Sr2Cu2NiO2Se2 (I4/mmm): theory against experiment

Lattice constant a
- calculated, r²SCAN: 3.922 Å
- lab: 4.026 Å (tetragonal Sr2Mn3Sb2O2 type, 300 K, combined synchrotron X-ray and neutron powder diffraction)

Lattice constant c
- calculated, r²SCAN: 19.49 Å
- lab: 18.406 Å (tetragonal Sr2Mn3Sb2O2 type, 300 K, combined synchrotron X-ray and neutron powder diffraction)